rhombohedral LiNO3 (space group R-3c, #167) by AM05 => volume 10 Å³ per atom
orthorhombic In4Te3 (space group Pnnm, #58) by r2SCAN0 => volume 33 Å³ per atom [observed: volume = 31.62 Å³/atom (diffraction)]
rhombohedral K3B6O10Cl (space group R3m, #160) by LAK => volume 13 Å³ per atom [observed: volume = 12.99 Å³/atom (296 K, diffraction)]
B2 IrAl (space group Pm-3m) by r2SCAN+rVV10 => volume 13 Å³ per atom
olivine LiMgPO4 by r2SCANh => volume 10 Å³ per atom [observed: volume = 10.05 Å³/atom (diffraction)]
monoclinic Ga4SnSe7 (space group Pc, #7) by PBE+D3 (remark: D3 may have made this false) => volume 26 Å³ per atom [observed: volume = 26.25 Å³/atom (293 K, diffraction)]
AgBiP2S6 (space group P-1) by DFT-PBE (remark: it relaxed far from the starting structure) => volume 25 Å³ per atom [observed: volume = 21.67 Å³/atom (293 K, diffraction)]
tetragonal Ta5Ge3 (space group I4/mcm, #140) by PBE0 => volume 16 Å³ per atom
beta-Ge3N4 (space group P63/m, #176) by optB86b-vdW => volume 13 Å³ per atom
InN by rVV10 => volume 16 Å³ per atom [observed: volume = 15.39 Å³/atom (diffraction)]
monoclinic H3PO4 (space group P21/c, #14) by vdW-DF3-opt2 => volume 10 Å³ per atom [observed: volume = 9.80 Å³/atom (293 K, diffraction)]
orthorhombic LiMgVO4 (space group Cmcm, #63) by DFT-PBE => volume 11 Å³ per atom [observed: volume = 10.80 Å³/atom (293 K, diffraction)]
Ag by optB86b-vdW => volume 17 Å³ per atom [observed: volume = 17.06 Å³/atom (diffraction)]
TiOCl (space group Pmmn) by r2SCAN+rVV10 => volume 17 Å³ per atom [observed: volume = 17.06 Å³/atom (diffraction)]
hexagonal BaMnO3 (space group P63mc, #186) by r2SCAN0 => volume 13 Å³ per atom [observed: BaMnO3 (P63/mmc): volume = 13.03 Å³/atom (diffraction)]
orthorhombic BiMn2O5 (space group Pbam, #55) by r2SCAN+D3 => volume 11 Å³ per atom [observed: volume = 11.59 Å³/atom (diffraction)]